## tetragonal BaMnPF (P4/nmm)
HSE06 with independent particles, at long wavelengths results
Δn(ω→0) (IPA on HSE06 bands): 0.237
independent-particle refractive index n(λ → ∞) from the HSE06 band structure: 2.45

## monoclinic Ga2Se5 (C2/m)
HSE06 with independent particles, at long wavelengths results
Δn(ω→0) (IPA on HSE06 bands): 0.851
independent-particle refractive index n(λ → ∞) from the HSE06 band structure: 2.89

## Sr3AlSb3 (Cmce)
HSE06 with independent particles, at long wavelengths results
Δn(ω→0) (IPA on HSE06 bands): 0.099
independent-particle refractive index n(λ → ∞) from the HSE06 band structure: 2.98

## kesterite-type CZSiS
HSE06 with independent particles, at long wavelengths results
Δn(ω→0) (IPA on HSE06 bands): 0.011
independent-particle refractive index n(λ → ∞) from the HSE06 band structure: 2.42

## AuInSe2 (I-42m)
HSE06 with independent particles, at long wavelengths results
Δn(ω→0) (IPA on HSE06 bands): 0.024
independent-particle refractive index n(λ → ∞) from the HSE06 band structure: 2.61

## delafossite CuScO2 (R-3m)
HSE06 with independent particles, at long wavelengths results
Δn(ω→0) (IPA on HSE06 bands): 0.152
independent-particle refractive index n(λ → ∞) from the HSE06 band structure: 2.09

## pyrochlore gadolinium zirconate
HSE06 with independent particles, at long wavelengths results
Δn(ω→0) (IPA on HSE06 bands): 0.000
independent-particle refractive index n(λ → ∞) from the HSE06 band structure: 1.99

## tetragonal SrSmCoO4 (I4mm)
HSE06 with independent particles, at long wavelengths results
Δn(ω→0) (IPA on HSE06 bands): 0.065
independent-particle refractive index n(λ → ∞) from the HSE06 band structure: 2.12

## pyrite-type SnN2
HSE06 with independent particles, at long wavelengths results
Δn(ω→0) (IPA on HSE06 bands): 0.000
independent-particle refractive index n(λ → ∞) from the HSE06 band structure: 2.48

## Sr3Al2O6 (I4/mmm)
HSE06 with independent particles, at long wavelengths results
Δn(ω→0) (IPA on HSE06 bands): 0.019
independent-particle refractive index n(λ → ∞) from the HSE06 band structure: 1.78
experimental value: Sr3Al2O6 (Pa-3): refractive index = 1.728 (powder, at 589 nm, grain immersion)

## monoclinic MgCd2Te3 (Cc)
HSE06 with independent particles, at long wavelengths results
Δn(ω→0) (IPA on HSE06 bands): 0.004
independent-particle refractive index n(λ → ∞) from the HSE06 band structure: 2.46

## tetragonal Ag2HgSiTe4 (I-42m)
HSE06 with independent particles, at long wavelengths results
Δn(ω→0) (IPA on HSE06 bands): 0.029
independent-particle refractive index n(λ → ∞) from the HSE06 band structure: 3.00

## cubic K2NaMoF6 (Fm-3m)
HSE06 with independent particles, at long wavelengths results
Δn(ω→0) (IPA on HSE06 bands): 0.000
independent-particle refractive index n(λ → ∞) from the HSE06 band structure: 1.45

## cubic Rb2NaCrCl6 (Fm-3m)
HSE06 with independent particles, at long wavelengths results
Δn(ω→0) (IPA on HSE06 bands): 0.001
independent-particle refractive index n(λ → ∞) from the HSE06 band structure: 1.70

## orthorhombic Nd3GaO6 (Cmc2_1)
HSE06 with independent particles, at long wavelengths results
Δn(ω→0) (IPA on HSE06 bands): 0.021
independent-particle refractive index n(λ → ∞) from the HSE06 band structure: 1.91

## cubic Mg3NiO4 (Pm-3m)
HSE06 with independent particles, at long wavelengths results
Δn(ω→0) (IPA on HSE06 bands): 0.000
independent-particle refractive index n(λ → ∞) from the HSE06 band structure: 1.80